Calculated properties

At the DFT-PBEsol level, LaScO3 in P63/mmc (+3% uniaxial strain along [0001]) shows a total (electronic + ionic) dielectric constant of 20.0. In experiments on unstrained LaScO3 (Pnma), the static permittivity is 30 (298 K).
According to DFT-PBEsol, La2ScAlO6 in R-3 (+1.6% biaxial strain in the (0001) plane, other dimensions held) has a total (electronic + ionic) dielectric constant of 36.9.
According to DFT-PBE, LiPSe₂ in Cc, no. 9 (remark: doubtful) has a total (electronic + ionic) dielectric constant of 13.7.
According to DFT (LDA), CsAu (cesium auride) in Pm3̄m, no. 221 (-2.25% uniaxial strain along [111]) (remark: doubtful) has a total (electronic + ionic) dielectric constant of 10.0.
According to DFT-PBEsol, AlBN₂ in P4̄m2, no. 115 (-3.6% biaxial strain in the (001) plane) has a total (electronic + ionic) dielectric constant of 9.5.
At the DFT-PBEsol level, SiO₂ (silica) in C2/c, no. 15 (-4.5% uniaxial strain along [010]) shows a total (electronic + ionic) dielectric constant of 4.3. In experiments on unstrained SiO2 (phase not stated), the static permittivity is 3.9.
According to DFT-PBE, HfSiN2O in P21 (on the lattice of GeSiN2O) has a total (electronic + ionic) dielectric constant of 8.1.
According to DFT-PBE, NaInO₂ (sodium indate) in R3̄m, no. 166 (+2.4% biaxial strain in the (0001) plane) has a total (electronic + ionic) dielectric constant of 12.4.
According to DFT-PBE, β-gallium nitride (+3% uniaxial strain along [111], other dimensions held) (remark: doubtful) has a total (electronic + ionic) dielectric constant of 11.8. Measurements on unstrained GaN (zincblende, F-43m) find a static permittivity of 9.4 (300 K).
At the PBEsol+D3(BJ) level, C in Fd-3m (+1% biaxial strain in the (001) plane) shows a total (electronic + ionic) dielectric constant of 5.9. Experimentally, unstrained C (diamond, Fd-3m) has a static permittivity of 5.7 (dc).
At the r²SCAN+D3(BJ)-ATM level, H₂CdO₂ in P3̄m1, no. 164 (-1.5% uniaxial strain along [0001], other dimensions held) shows a total (electronic + ionic) dielectric constant of 7.6.
According to DFT-PBEsol, Al₂PAs in R3m, no. 160 (+1% biaxial strain in the (0001) plane, other dimensions held) has a total (electronic + ionic) dielectric constant of 11.2.
At the DFT-PBEsol level, double perovskite LuNaCs₂Cl₆ shows a total (electronic + ionic) dielectric constant of 9.3.
At the DFT-PBEsol level, wurtzite zinc selenide (-0.5% uniaxial strain along [0001]) shows a total (electronic + ionic) dielectric constant of 10.0. Measurements on unstrained ZnSe (F-43m) find a static permittivity of 9.2 (300 K).
At the DFT-PBEsol level, NaLi5P2 in P3m1 (+2% biaxial strain in the (0001) plane) shows a total (electronic + ionic) dielectric constant of 13.0.
At the DFT-PBE level, NaRbHI in P4mm, no. 99 (+2% uniaxial strain along [001], other dimensions held) shows a total (electronic + ionic) dielectric constant of 8.4.
According to DFT (LDA), TiO₂ (titanium dioxide) in Fd3̄m, no. 227 (+0.75% biaxial strain in the (001) plane) has a total (electronic + ionic) dielectric constant of 6.9. As measured, unstrained TiO2 (rutile, P42/mnm) has a static permittivity of 104 (ceramic, at microwave frequency).
According to PBE+D3(BJ), AlCl3 in C2/m (+1.2% biaxial strain in the (001) plane) has a total (electronic + ionic) dielectric constant of 5.7.
According to DFT (r2SCAN), TiSiC₂ in R3m, no. 160 (on the lattice of ZrSiC2) has a total (electronic + ionic) dielectric constant of 19.6.
At the DFT-PBE level, chalcopyrite MgSiN2 in I-42d (at 7.5 GPa) shows a total (electronic + ionic) dielectric constant of 8.6. When MgSiN2 (Pna21) at ambient pressure is measured, the static permittivity is 9.5 (powder).
According to DFT-PBE, Zr₂N₂O in I4/mmm, no. 139 has a total (electronic + ionic) dielectric constant of 15.7.
According to DFT-PBE, CdF2 in P42/mnm has a total (electronic + ionic) dielectric constant of 7.5. In experiments on CdF2 (Fm-3m), the static permittivity is 8.33 (300 K, 100 kHz to 10 MHz).
At the DFT-PBE level, rutile GeO2 in P42/mnm (-1% biaxial strain in the (001) plane) (remark: doubtful) shows a total (electronic + ionic) dielectric constant of 14.5. As measured, unstrained GeO2 (P42/mnm) has a static permittivity of 14.5 (single crystal, in the basal plane, infrared reflectance).
According to r²SCAN+D4, RbPF₆ (rubidium hexafluorophosphate) in R3̄, no. 148 has a total (electronic + ionic) dielectric constant of 4.3.